Simulation summary

crystal, symmetry, system, method, remark, result, measured
braunite Mn7SiO12, -, -, MS2, -, spin moment of Mn 4.12 μB, -
Rb5Li6B11O22, C2, -, DFT-PBEsol, -, lattice constant a 11.657 Å; lattice constant b 7.139 Å; lattice constant c 13.733 Å; cell angle β 107.36 degrees, -
orthorhombic BeSiN2, -, -, MS2, -, bulk modulus 237 GPa, -
HoPO4, I41/amd, -, PBE+D3, -, highest phonon at Γ with LO-TO splitting 1154 cm⁻¹, -
Be2SiO4, R-3, -, DFT-r2SCAN, -, theoretical band gap 6.7 eV, "band gap 8.5 eV (single crystal, 300 K, estimate from VUV reflection and luminescence excitation spectra)"
CaFe4Sb12 skutterudite, -, -, DFT-r2SCAN, -, cohesive energy 3.09 eV per atom, -
cubic CoSe2, -, -, revTPSS, -, lattice constant a 5.787 Å, a = 5.859 Å (diffraction)
α-Li3N, -, -, rev-vdW-DF2, -, lattice constant a 3.623 Å; lattice constant c 3.859 Å, "a = 3.648, c = 3.875 Å (α)"
schafarzikite (FeSb2O4), -, -, PBE+D3, D3 may have made this false; the highest polar mode's, TO phonon at Γ 662 cm⁻¹, -
B1 AgCl, -, structure from r2SCAN relaxation, "r²SCAN with independent particles and HSE06's gap, at long wavelengths", -, refractive index 2.07; birefringence 0.000, "refractive index 2.07 (face centered cubic, at 600 nm)"
Ti5Ge3, P63/mcm, -, r²SCAN+D3, -, volume 16 Å³/atom, volume 16.06 Å³/atom (diffraction)
α-Ca, -, -, "r²SCAN, at 300 K with vibrations", -, volume 44 Å³/atom, "volume 43.63 Å³/atom (299 K, diffraction)"